MgHf2N2 [P-3m1, #164] | r2SCAN | volume 13.9 Å³/atom
Er2OS2 [P21/c, #14] | r2SCAN | volume 18.6 Å³/atom
AgPS3 [C2/m] | r2SCAN+rVV10 | volume 21.0 Å³/atom [measured: volume 21.13 Å³/atom (diffraction)]
ThMg2P2 [P-3m1, #164] | r2SCAN | volume 21.4 Å³/atom
Be13C5N2 [Pnnm] | r2SCAN | volume 6.8 Å³/atom
Al2Hf12Ge26O74(AsO6)(AsO4) [P1, #1] | r2SCAN | volume 13.7 Å³/atom
TlTaF8 [Cmmm, #65] | r2SCAN+rVV10 | volume 13.9 Å³/atom
GaCrMo2O8 [Cmm2, #35] | r2SCAN+U | volume 10.6 Å³/atom